With r²SCAN linear response, Monte Carlo, we obtain for Ba4Fe6O13 in I-43m a T_N (linear response) of 939 K.
With rev-vdW-DF2, we obtain for SiS2 in P3121 a formation energy per atom of -0.56 eV per atom. In experiments on SiS2 (Ibam), the formation enthalpy is -250 kJ/mol (298 K, thermochemical tables).
Calculations on NbI5 in P-1 with HSE06 yield a theoretical minimum direct band gap of 1.41 eV.
Calculations on Cs2InCrCl6 in Fm-3m with r²SCAN+U+rVV10 yield a formation energy per atom of -1.74 eV per atom.
Calculations on LiAsH2 in P-421m with r²SCAN yield a theoretical energy gap of 3.26 eV.
With PBE, we obtain for Cu3TaSe2S2 in Cmm2 a ρ_calc of 5.50 g/cm3, an energy relative to the most stable decomposition products of -2 meV/atom and a cohesive energy (E_coh) of 4.33 eV per atom.
Calculations on SrTaS3 in Pma2 with r²SCAN+rVV10 yield a formation energy per atom of -1.63 eV per atom.
With r²SCAN+rVV10, we obtain for (H3O)2Sr(SO4)2 in R-3 a formation energy per atom of -1.59 eV per atom.
With r²SCAN, we obtain for Rb2Fe5O8 in C2 a ρ_calc of 3.87 g/cm3 and a cohesive energy (E_coh) of 4.74 eV per atom.
With r²SCAN+rVV10, we obtain for RbTaSe3 in C2/m (spin-paired calculation) a compression modulus of 31 GPa.
With r²SCAN, we obtain for Li2CuGeO4 in P4/nmm a cell volume per atom of 11.6 Å³ per atom.
With HSE06+D3, we obtain for Pb2GaO3Cl in R32 a cell volume per atom of 21.1 Å³ per atom.
Calculations on LaPd2Ga in Cmcm with PBE yield a formation energy per atom of -0.82 eV per atom.
With r²SCAN, we obtain for Zn3MnS4 in P3m1 a ρ_calc of 3.93 g/cm3, an energy relative to the most stable decomposition products of 11 meV/atom and a cohesive energy (E_coh) of 3.44 eV per atom.
With PBEsol, we obtain for YCo4Ge2 in P42/mnm a formation energy per atom of -0.45 eV per atom.
With r²SCAN, we obtain for PON in Cc a formation energy per atom of -1.25 eV per atom. In the lab, PON (alloy, I-42d) shows a formation enthalpy of -371.7 kJ/mol (298 K, high-temperature solution calorimetry in sodium molybdate melt).
With PBE, we obtain for ordered LiBr0.2Cl0.8 in R3m a cell volume per atom of 21.4 Å³ per atom.
With r²SCAN, we obtain for NaMnO2 in Pmmn a cell volume per atom of 10.7 Å³ per atom. In experiments on it, the volume is 10.84 Å³/atom (diffraction).
With HSEsol, we obtain for K2AgSb in Cmcm a formation energy per atom of -0.45 eV per atom.
With HSE06, we obtain for Sr2SnS4 in Ama2 a theoretical minimum direct band gap of 3.62 eV.
With r²SCAN, we obtain for RbKSn2 in Cc a ρ_calc of 3.57 g/cm3, an energy relative to the most stable decomposition products of 8 meV/atom and a cohesive energy (E_coh) of 2.40 eV per atom.
With r²SCAN, we obtain for ScZr2OsCu2 in P-3m1 a ρ_calc of 8.76 g/cm3, an energy relative to the most stable decomposition products of 6 meV/atom, a cohesive energy (E_coh) of 5.57 eV per atom and a density of states at the Fermi level of 0.66 per eV per atom.
Calculations on BiF3 in Fm-3m (compare: structure) with RPBE against the same structure yield an E − E_ref (RPBE, ref: lower-energy structure in the trial report) of 337 meV/atom.
With PBE, we obtain for CsCl-type CsBr in Pm-3m a theoretical energy gap of 4.25 eV. Experiment gives it a band gap of 7.3 eV.